| crystal | symmetry | functional | result | measured |
|---|---|---|---|---|
| tetragonal Cu₂O₂Sr | I4₁/amd | r²SCAN | lattice constant a 5.460 Å; lattice constant c 9.815 Å | a = 5.48 Å (single crystal, X-ray diffraction) |
| orthorhombic C₂CeNi | Amm2 | HSEsol | lattice constant a 3.845 Å; lattice constant b 4.496 Å; lattice constant c 6.045 Å | a = 3.875, b = 4.548, c = 6.16 Å (orthorhombic C2CeNi-type, 300 K, Amm2 setting, powder XRD, on the paper's own axes) |